Simulation summary

crystal  symmetry  case  theory  remark  volume [A^3/atom]  experiment
CsLuTe2  P63/mmc  -  DFT-HSE06  -  38.4  -
Sc4In2GaN7  I4mm  +2.4% uniaxial strain along [001]  PET-OMAD-S (machine-learned potential)  -  11.5  -
Al7Ni3Pt2Rh2  P4/mmm  -  r2SCAN+rVV10  -  12.9  -
Cu8In2Sb  C2/m  -  DFT-PBEsol  -  14.6  -
As5Ga6P  R3  -  DFT-r2SCAN  -  22.3  -
TiCo6Al6  Immm  +2% biaxial strain in the (001) plane  EAM (force field)  doubtful: it relaxed to a cell whose proportions differ from the given one's by over 8%  14.9  -
ordered Cd0.375Zn0.625S0.5Se0.5  P3m1  under 6 GPa  Stillinger-Weber (force field)  -  21.4  -
CeCu2Si2  I4/mmm  under 4 GPa  DFT-r2SCAN  -  15.6  CeCu2Si2 (I4/mmm) at ambient pressure: volume 16.59 Å³/atom (198 K, diffraction)
C2H6Mg  P21/c  -  r2SCAN+D3(BJ)  -  8.3  -
ordered Mg0.2Cd0.4Hg0.4Se  C2/m  -  DFT-r2SCAN  -  23.0  -
KLaO6Zr2  Amm2  -  DFT-PBEsol  -  14.0  -
Ni2RhW  I4/mmm  biaxially strained by -0.5% in the (100) plane  DFT-PBEsol  -  12.3  -
Ta2RuGe2  P4/mbm  -  DFT (LDA)  -  15.6  -
FeO6RuSb2  P4/mmm  -  MACE-MPA-0 (machine-learned potential)  -  12.3  -
GaH5K2  P4/mmm  -  DFT-PBEsol  doubtful: two programs disagree under PBEsol  14.9  -
In3B3N4P2  Amm2  at 10 GPa  r2SCAN+D3(BJ)  -  12.9  -